Compound, Space group, System, lab value, Functional, Remark, Result
AgCrSSe, "R3m, rhombohedral", under 6 GPa pressure, -, DFT-PBEsol, -, largest spin moment on one atom 2.747 μB
LiMg, "P-6m2, hexagonal", "(10-10) biaxial strain, ε = -0.75%", -, MEAM (force field), without LO-TO splitting, top optical phonon 237 cm⁻¹
ordered Cd0.5Zn0.5S, "P3m1, trigonal", "ε_[0001] = +2%, uniaxial", -, PBE+SOC, -, calculated smallest direct gap 1.308 eV
cubic perovskite KTaO3, -, -, "volume = 12.69 Å³/atom (298 K, diffraction)", DFT-PBEsol, -, volume 12.7 Å³ per atom
ordered Sn0.5Ge0.5AlO3, "R3, rhombohedral", "(0001) biaxial strain, ε = +2.4%", -, PBE+D3(BJ), -, hole mass (harmonic mean over directions) 1.607 m_e
ordered WSe1.75Te0.25, "P3m1, trigonal", "(0001) biaxial strain, ε = +1%", -, SCAN, -, calculated smallest direct gap 1.027 eV
Pt3Zn3SnSb, "Pmm2, orthorhombic", -, -, DFT-PBE, -, energy of formation -0.23 eV per atom
GeBiInSe4, -, sheet, -, DFT-PBE, -, electron affinity 4.99 eV
AgCuBr2, "P3m1, trigonal", "(0001) biaxial strain, ε = +0.5%", -, PET-OMat-S (machine-learned potential), -, "energy relative to the unstrained cell 0.159 meV/atom; mean in-plane stress, positive in tension 0.191 GPa"
NbPtS4, "P2/m, monoclinic", -, -, DFT (LDA), -, density of states within about 0.2 eV of the Fermi level 0.608 states/eV per atom
ordered Cd0.2Zn0.8Se, "R3m, rhombohedral", -, -, WC, -, mean electron mass 0.09 electron masses
ordered Sr0.5Ca1.5ZnAs2, "Amm2, orthorhombic", -, -, DFT-PBEsol, doubtful: the gap is so narrow that the bands may be inverted, hole mass (harmonic mean over directions) 0.366 m_e
CeLaTa2S2, "P4mm, tetragonal", -, -, DFT (LDA), -, density of states within about 0.2 eV of the Fermi level 1.305 states/eV per atom
GaSb, -, -, bulk modulus = 57.92 GPa, PBE+D3(BJ), -, bulk modulus 50 GPa
3C-SiC, -, "ε_[110] = +3%, uniaxial", unstrained SiC (F-43m): volume = 10.35 Å³/atom (diffraction), MEAM (force field), -, volume 10.5 Å³ per atom
PbSnGeTe4, -, "2D slab, ε_biax = -0.8% in plane", -, DFT-PBEsol, doubtful, work function 5.13 eV
ordered K0.5Li0.5Br0.5I0.5, "R3m, rhombohedral", under 1.5 GPa pressure, -, GLLB-SC, -, mean electron mass 0.39 electron masses
Mg2TiSiO6, "R3, rhombohedral", -, -, DFT-PBE, -, volume 9.8 Å³ per atom
Ta2O5, "I4/mmm, tetragonal", under 10 GPa pressure, "Ta2O5 (Amm2) at ambient pressure: band gap = 4.0 eV (powder, diffuse reflectance)", HSE06@PBE, -, calculated smallest direct gap 3.688 eV
ordered W0.75Mo0.25O3, "Cm, monoclinic", "ε_[100] = +1.2%, uniaxial", -, DFT-r2SCAN, doubtful, mean electron mass 0.45 electron masses
ordered ZnSe0.5Te0.5, "P3m1, trigonal", "ε_[0001] = -1.2%, uniaxial", -, DFT-PBE, -, "hole mass (harmonic mean over directions) 0.236 m_e; energy relative to the unstrained cell 1.133 meV/atom; uniaxial stress, positive in tension -1.055 GPa"
Fe2Pt3Ni, "P2/m, monoclinic", -, -, DFT-PBE, -, lattice constant a 4.617 Å; lattice constant b 2.726 Å; lattice constant c 6.594 Å; density 15.13 g/cm³; mean distance to the nearest neighbour 2.666 Å; β of the conventional cell 91.85 °
ordered Al0.5Ga0.5N, "P3m1, trigonal", "ε_[1-100] = -1%, uniaxial", -, DFT-PBE, -, mean transverse strain 0.239 %
rutile-type VF2, -, "(001) biaxial strain, ε = -1%", -, DFT-PBE, without LO-TO splitting, top optical phonon 466 cm⁻¹
wurtzite MnO, -, ferromagnetic order, "MnO (manganosite, Fm-3m): band gap = 3.6 eV", DFT-PBEsol, -, calculated band gap 0.00 eV
Pt3PdGe2Si2, Pm, -, -, rev-vdW-DF2, doubtful: it includes the strain energy of another functional's geometry, energy of formation -0.47 eV per atom
CuIn4AuSn4, "C2, monoclinic", "(001) biaxial strain, ε = -0.75%", -, PET-OMat-S (machine-learned potential), -, "energy relative to the unstrained cell 0.662 meV/atom; mean in-plane stress, positive in tension -0.561 GPa"
cubic WO3, -, "(001) biaxial strain, ε = -0.5%", -, PET-OMAD-S (machine-learned potential), -, "energy relative to the unstrained cell 1.420 meV/atom; mean in-plane stress, positive in tension -3.353 GPa"
Fe2CoNi2, "I4mm, tetragonal", -, -, EAM (force field), -, volume 11.3 Å³ per atom
2H-Ag, -, "(0001) biaxial strain, ε = -3%", -, LDA (VWN), -, density of states within about 0.2 eV of the Fermi level 0.283 states/eV per atom; mean Fermi velocity 13.32 10⁵ m/s
Sn2LaTaO6, "Pmm2, orthorhombic", -, -, LAK, doubtful: it includes the strain energy of another functional's geometry, energy of formation -2.50 eV per atom
rock salt LuTe, "Fm-3m, cubic", -, -, DFT-r2SCAN, without LO-TO splitting, top optical phonon 145 cm⁻¹